According to LAK, tetragonal PtTaGe in P4/nmm (at 6 GPa) has a volume of 17.1 Å³ per atom.
When Bi2S3 (Pnma) is measured, the volume is 24.91 Å³/atom (diffraction). At the rev-vdW-DF2 level, rhombohedral bismuth sulphide in R3̄m shows a volume of 26.4 Å³ per atom.
At the GFN1-xTB (tight binding) level, cubic V₄CN₃ in Pm3̄m shows a volume of 8.4 Å³ per atom.
According to SevenNet-0+D3(BJ) (machine-learned potential), tetragonal GeSi₃O₈ in P4̄m2 (at 6 GPa) has a volume of 17.3 Å³ per atom.
As measured, unstrained NiGe (Pnma) has a volume of 13.40 Å³/atom (diffraction). At the DFT (r2SCAN) level, orthorhombic NiGe in Pnma (-0.8% uniaxial strain along [100]) shows a volume of 13.3 Å³ per atom.
At the DFT (LDA) level, Sr2TiNbSe6 in P-3m1 shows a volume of 23.4 Å³ per atom.
At the DFT (PBE) level, triclinic Rh₂FeCuF₁₂ in P1̄ shows a volume of 12.9 Å³ per atom.
At the DFT (PBEsol) level, D022 niobium trialuminide shows a volume of 15.7 Å³ per atom.
According to DFT (PBE), orthorhombic Ru₂WZr₃Si₃ in Amm2 (+3% biaxial strain in the (001) plane) has a volume of 16.9 Å³ per atom.
At the DFT (PBE) level, Rb3NbSe4 in I-42m shows a volume of 46.7 Å³ per atom.
At the MACE-MPA-0 (machine-learned potential) level, hexagonal AgRb₅Te₃ in P6̄2m shows a volume of 50.1 Å³ per atom.
According to DFT (PBE), rhombohedral MoNbCN in R3m has a volume of 10.8 Å³ per atom.
According to TPSS, SrMg2Bi2 in P-3m1 has a volume of 32.4 Å³ per atom.
At the SevenNet-l3i5 (machine-learned potential) level, tetragonal BiTlSSe in P4/mmm shows a volume of 27.6 Å³ per atom.
At the DFT (r2SCAN) level, orthorhombic Si₂GeSn in Pmm2 shows a volume of 24.1 Å³ per atom.
Measurements on unstrained Al2Ba3Si2 (Immm) find a volume of 29.86 Å³/atom (diffraction). According to PET-OMAD-S (machine-learned potential), orthorhombic Al₂Ba₃Si₂ in Immm (+3% biaxial strain in the (100) plane) has a volume of 31.7 Å³ per atom.
According to PET-MAD-S 1.6 (machine-learned potential), orthorhombic Cu₃AgTi₄ in Amm2 has a volume of 14.8 Å³ per atom.
At the DFT (PBE) level, orthorhombic NbW in Cmmm shows a volume of 16.9 Å³ per atom.
According to DFT (PBE), La4NiGa12 in Im-3m has a volume of 20.8 Å³ per atom.
According to SevenNet-0 (machine-learned potential), cubic OsMnTi₂ in Fm3̄m has a volume of 14.1 Å³ per atom.
According to GFN1-xTB (tight binding), hexagonal MoWS₄ in P6̄m2 (at 1.5 GPa) has a volume of 16.9 Å³ per atom.
At the DFT (PBE) level, tetragonal BiAlSr₂O₆ in P4/mmm shows a volume of 13.5 Å³ per atom.
According to MACE-MPA-0 (machine-learned potential), orthorhombic GeHf₃O₈ in Cmcm has a volume of 12.0 Å³ per atom.
According to DFT (PBE), chalcopyrite lithium selenoindate in I4̄2d has a volume of 27.0 Å³ per atom.